ordered ScSb0.5As0.5 in No. 166 was studied in OFR2, where its computed Eg equals 0.00 eV. Within SCAN+rVV10, Sn2PtS3Se3 in No. 156 is found to have a me* of 0.45 m₀. Within HSE, Ba4TiRuO8 in Cmmm is found to have a maximum local spin moment of 1.493 Bohr magnetons. Experiment gives C6H14N2O10 (P-1) a = 4.731, b = 7.883, c = 8.059 Å (single crystal, 93 K, single-crystal X-ray diffraction, on the paper's own axes). Within r²SCAN+D3(BJ), C6H14N2O10 in No. 2 (remark: doubtful: two programs disagree under rVV10) is found to have an a of 4.650 Å. Within GGA-PBEsol, LiAgIn2Se4 in No. 82 (+2% biaxial strain in the (100) plane, other dimensions held) is found to have a me* of 0.10 m₀. Within HISS+SOC, UCd2O5 in C2/c (remark: doubtful) is found to have a me* of 7.65 m₀. CaLaFe4Si4 in No. 123 was studied in SevenNet-0 (machine-learned potential), where its Hill shear modulus equals 46.25 GPa, its VRH-averaged elastic modulus E equals 121.8 GPa, its elastic stiffness coefficient c11 equals 206.6 GPa, its elastic stiffness coefficient c12 equals 93.09 GPa, its elastic stiffness coefficient c13 equals 81.70 GPa and its elastic stiffness coefficient c33 equals 118.3 GPa. In experiments on C5H4N2O3S2 (P-1), the volume is 11.38 Å³/atom (293 K, diffraction). Within r²SCAN+D3(BJ), C5H4N2O3S2 in No. 2 is found to have a cell volume per atom of 10.8 Å³ per atom. 1T-PtSe2 in P-3m1 was studied in rev-vdW-DF2, where its formation enthalpy equals -0.38 eV/atom. Within GGA-PBEsol, ScAgCr2O8 in No. 119 (at 12 GPa) (remark: doubtful: the gap is so narrow that the bands may be inverted) is found to have a me* of 1.20 m₀. Within AM05, PbHfS3 in No. 62 (remark: doubtful: it includes the strain energy of another functional's geometry) is found to have an energy per atom referenced to the Pm-3m structure of -208.5 meV/atom. Within r²SCAN+rVV10, VGa2 in No. 180 is found to have a DOS within ~0.2 eV of EF of 0.748 states/eV per atom.